First-principles data

crystal; symmetry; system; method; result; experiment
Tl2As2SnS6; P-3; -; DFT (PBE); "cell length a 6.765 Å; c-axis lattice parameter 7.499 Å; density 4.859 g/cm3; nearest-neighbor distance averaged over all atoms 2.480 Å"; a = 6.68, c = 7.164 Å, density 5.24 g/cm³ (erniggliite, X-ray density)
Pb4Sn3Se7; R-3m; -2% biaxial strain in the (0001) plane; DFT-LDA; "cell length a 4.144 Å; c-axis lattice parameter 74.25 Å; density 7.840 g/cm3; nearest-neighbor distance averaged over all atoms 2.959 Å; shortest bond length from Se to its first coordination sphere 2.933 Å; longest Se bond length in the first coordination shell 3.008 Å"; -
NbV; Cmmm, #65; (010) plane strained biaxially by +2.4%; DFT (PBE); "cell length a 3.286 Å; b-axis lattice constant 4.496 Å; c-axis lattice parameter 4.376 Å; density 7.391 g/cm3; nearest-neighbor distance averaged over all atoms 2.736 Å; shortest bond length from Nb to its first coordination sphere 2.736 Å"; -
HfS2; -; 2D slab; DFT (PBEsol); "cell length a 3.599 Å; nearest-neighbor distance averaged over all atoms 2.533 Å; thickness between the outermost atoms 2.898 Å"; -
Zr2Rh4AlSb; R-3m, #166; (0001) plane strained biaxially by -1%; DFT (r2SCAN); "cell length a 4.441 Å; c-axis lattice parameter 23.05 Å; density 9.402 g/cm3; nearest-neighbor distance averaged over all atoms 2.654 Å; shortest bond length from Sb to its first coordination sphere 2.866 Å; longest Sb bond length in the first coordination shell 3.232 Å"; -
Mn3FeNi4; Cmmm, #65; -; DFT (PBE); "cell length a 5.515 Å; b-axis lattice constant 12.89 Å; c-axis lattice parameter 2.744 Å; density 7.753 g/cm3; nearest-neighbor distance averaged over all atoms 2.516 Å"; -
Ti2PtZn; P4mm, #99; -; DFT (PBE); "cell length a 3.230 Å; c-axis lattice parameter 6.051 Å; density 9.370 g/cm3; nearest-neighbor distance averaged over all atoms 2.707 Å"; -
ZrPtS4; P2/m; -; PBE+D3(BJ); "cell length a 5.608 Å; b-axis lattice constant 3.608 Å; c-axis lattice parameter 5.830 Å; density 5.843 g/cm3; nearest-neighbor distance averaged over all atoms 2.451 Å; interaxial angle β in the conventional cell 92.89 degrees"; -
VTaO4; Cmc2_1, #36; -; DFT (PBE); "cell length a 3.579 Å; b-axis lattice constant 16.24 Å; c-axis lattice parameter 5.023 Å; density 6.731 g/cm3; nearest-neighbor distance averaged over all atoms 1.938 Å; shortest interatomic distance involving V 1.980 Å"; -
Hf4WC5; R-3m, #166; (0001) plane strained biaxially by -0.5%; DFT (PBEsol); "cell length a 3.197 Å; c-axis lattice parameter 39.55 Å; density 13.63 g/cm3; nearest-neighbor distance averaged over all atoms 2.254 Å; shortest bond length from Hf to its first coordination sphere 2.273 Å; longest Hf bond length in the first coordination shell 2.295 Å"; -
Hf2Ta3MoC6; Cm, #8; -; DFT (PBE); "cell length a 13.92 Å; b-axis lattice constant 3.193 Å; c-axis lattice parameter 6.373 Å; density 12.87 g/cm3; nearest-neighbor distance averaged over all atoms 2.229 Å; interaxial angle β in the conventional cell 103.4 degrees"; -
TaNb2CN2; Imm2, #44; -; DFT (r2SCAN); "cell length a 3.119 Å; b-axis lattice constant 4.388 Å; c-axis lattice parameter 9.631 Å; density 10.25 g/cm3; nearest-neighbor distance averaged over all atoms 2.166 Å; shortest bond length from C to its first coordination sphere 2.122 Å"; -
LiSbHf2O6; I-42m; at 4 GPa; DFT (PBEsol); "cell length a 5.512 Å; c-axis lattice parameter 8.109 Å; density 7.842 g/cm3; nearest-neighbor distance averaged over all atoms 2.116 Å; shortest bond length from Li to its first coordination sphere 2.537 Å; longest Li bond length in the first coordination shell 2.756 Å"; -
TlBiS2; R-3m; at 1 GPa; DFT (r2SCAN); "cell length a 4.096 Å; c-axis lattice parameter 22.08 Å; density 7.414 g/cm3; nearest-neighbor distance averaged over all atoms 2.920 Å; shortest bond length from S to its first coordination sphere 2.836 Å; longest S bond length in the first coordination shell 3.172 Å"; TlBiS2 (R-3m) at ambient pressure: a = 4.104, c = 21.872 Å (295 K, diffraction)
HfZrO4; Pc, #7; (100) plane strained biaxially by -1%; DFT-LDA; "cell length a 5.103 Å; b-axis lattice constant 5.107 Å; c-axis lattice parameter 5.168 Å; density 8.342 g/cm3; nearest-neighbor distance averaged over all atoms 2.057 Å; shortest bond length from O to its first coordination sphere 2.026 Å"; -
carobbiite (KF); -; (111) plane strained biaxially by +2.4%; DFT (PBE); "cell length a 5.471 Å; density 2.359 g/cm3; nearest-neighbor distance averaged over all atoms 2.736 Å; shortest bond length from K to its first coordination sphere 2.736 Å; longest K bond length in the first coordination shell 2.736 Å; out-of-plane strain normal to (111) -2.102 %"; "unstrained KF (cubic, Fm-3m): density 2.48 g/cm³ (298 K); unstrained KF (rock-salt, Fm-3m): a = 5.35 Å (298 K)"
BaMnF4; Cmc21; spins alternating (001) planes; DFT (r2SCAN); "cell length a 4.250 Å; b-axis lattice constant 15.01 Å; c-axis lattice parameter 5.938 Å; density 4.704 g/cm3; nearest-neighbor distance averaged over all atoms 2.172 Å"; BaMnF4 (Cmc21): a = 4.219, b = 15.098, c = 6.001 Å (245 K, diffraction, on the paper's own axes), density 4.634 g/cm³ (X-ray density)
Fe4GeO8; P-1, #2; -; PBE+U; "cell length a 3.070 Å; b-axis lattice constant 6.494 Å; c-axis lattice parameter 8.067 Å"; -
Ba2HfZrO6; P4/mmm; -; DFT (PBE); "cell length a 5.966 Å; c-axis lattice parameter 4.218 Å; density 7.082 g/cm3; nearest-neighbor distance averaged over all atoms 2.278 Å; shortest bond length from O to its first coordination sphere 2.098 Å; longest O bond length in the first coordination shell 2.120 Å"; -
MnPd2Ni; Pmm2; -; DFT (PBEsol); "cell length a 2.727 Å; b-axis lattice constant 3.605 Å; c-axis lattice parameter 5.410 Å; density 10.19 g/cm3; nearest-neighbor distance averaged over all atoms 2.574 Å; shortest bond length from Mn to its first coordination sphere 2.546 Å"; -
Ta2VMn; P2/m, #10; (001) plane strained biaxially by -1%; DFT (PBE); "cell length a 2.802 Å; b-axis lattice constant 4.162 Å; c-axis lattice parameter 5.273 Å; density 12.82 g/cm3; nearest-neighbor distance averaged over all atoms 2.612 Å; shortest bond length from Mn to its first coordination sphere 2.601 Å"; -
Sn4Se5S3; Cm; +3% uniaxial strain along [001]; PBE+D3(BJ); "cell length a 13.03 Å; b-axis lattice constant 7.532 Å; c-axis lattice parameter 6.128 Å; density 5.332 g/cm3; nearest-neighbor distance averaged over all atoms 2.651 Å; shortest bond length from S to its first coordination sphere 2.602 Å"; -
PbSnF2Cl2; P4mm, #99; -; DFT (r2SCAN); "cell length a 4.062 Å; c-axis lattice parameter 7.279 Å; density 6.012 g/cm3; nearest-neighbor distance averaged over all atoms 2.672 Å"; -
Ge3C; P3m1, #156; uniaxially strained by -0.8% along [11-20]; DFT (PBEsol); "cell length a 3.613 Å; c-axis lattice parameter 12.12 Å; density 5.607 g/cm3; nearest-neighbor distance averaged over all atoms 2.142 Å; shortest bond length from C to its first coordination sphere 1.992 Å; longest C bond length in the first coordination shell 2.168 Å"; -
tetragonal CuI; -; uniaxially strained by +2% along [110]; PBE+D3(BJ); "cell length a 4.039 Å; c-axis lattice parameter 6.252 Å; density 6.206 g/cm3; nearest-neighbor distance averaged over all atoms 2.660 Å; shortest bond length from I to its first coordination sphere 2.660 Å; longest I bond length in the first coordination shell 2.660 Å"; unstrained CuI (marshite, F-43m): density 5.63 g/cm³
Y3NbO7; Cmmm, #65; -; DFT (r2SCAN); "cell length a 7.360 Å; b-axis lattice constant 10.54 Å; c-axis lattice parameter 3.810 Å; density 5.301 g/cm3; nearest-neighbor distance averaged over all atoms 2.091 Å; shortest bond length from Nb to its first coordination sphere 1.905 Å"; -
In5NP3As; P1, #1; ordered Cm structure; DFT (PBE); "cell length a 4.105 Å; b-axis lattice constant 5.778 Å; c-axis lattice parameter 10.95 Å; density 5.107 g/cm3; nearest-neighbor distance averaged over all atoms 2.439 Å"; -
AlB3N4; Imm2; -; PBE+D3(BJ); "cell length a 2.638 Å; b-axis lattice constant 13.25 Å; c-axis lattice parameter 4.705 Å; density 2.330 g/cm3; nearest-neighbor distance averaged over all atoms 1.499 Å"; -
RuFe2Ni; P4/mmm, #123; -; DFT (PBE); "cell length a 2.977 Å; c-axis lattice parameter 5.563 Å; density 9.142 g/cm3; nearest-neighbor distance averaged over all atoms 2.506 Å"; -
Zr2AlC MAX phase; P63/mmc; +1% uniaxial strain along [0001]; DFT (r2SCAN); "cell length a 3.313 Å; c-axis lattice parameter 14.72 Å; density 5.254 g/cm3; nearest-neighbor distance averaged over all atoms 2.492 Å; shortest bond length from Zr to its first coordination sphere 2.297 Å; longest Zr bond length in the first coordination shell 2.297 Å"; unstrained Zr2AlC (P63/mmc): a = 3.324, c = 14.571 Å (polycrystal, XRD), density 5.3 g/cm³ (theoretical density from lattice parameters)
Cu2Ag5In3; Pm; -3% biaxial strain in the (001) plane; DFT (PBE); "cell length a 6.451 Å; b-axis lattice constant 3.038 Å; c-axis lattice parameter 9.703 Å; density 8.964 g/cm3; nearest-neighbor distance averaged over all atoms 2.760 Å; shortest bond length from Ag to its first coordination sphere 2.734 Å"; -
TaCuAl; Amm2; at 2 GPa; DFT (r2SCAN); "cell length a 8.001 Å; b-axis lattice constant 5.014 Å; c-axis lattice parameter 8.494 Å; density 10.58 g/cm3; nearest-neighbor distance averaged over all atoms 2.545 Å; shortest bond length from Ta to its first coordination sphere 2.837 Å"; -